DFT results

- CaPd2As2, (100) thin film, about 9 Å thick, orientation given in the ordered crystal's axes, with phosphorus in place of the outermost arsenic: DFT-PBEsol work function 4.07 eV
- Pb5S4Te (C2/m), (010) surface, 6.5 Å thick: DFT-PBE ionization potential 4.46 eV
- Ga2AlN3 (Imm2), (010) surface, 4.7 Å thick: HSE06@PBE computed smallest direct gap 3.092 eV [measured: Ga2AlN3 (alloy, P63mc): band gap 4.09 eV (film, photoluminescence peak)]
- β-Nb2N (P-31m), neutral N vacancy (site 2 of 2), 27-atom cell, Nb-rich: DFT-PBEsol formation energy 0.99 eV
- tetragonal SiS2 (I-42d), (110) surface, 7.8 Å film: DFT (LDA) ionization potential 6.86 eV
- ZnSb2 (Pa-3), (001) surface, 16.4 Å thick: r²SCAN+D4 computed band gap 0.00 eV
- Zr2WMoS8 (P3m1), neutral sulfur vacancy (site 4 of 8), vs. pure elements, 36 atoms/cell: DFT (LDA) (remark: doubtful: it includes the strain energy of another functional's geometry) formation energy 4.49 eV
- NaCl-type strontium telluride, (110) surface, 11.9 Å thick: PW91 (remark: doubtful: it includes the strain energy of another functional's geometry) surface energy 0.58 J/m²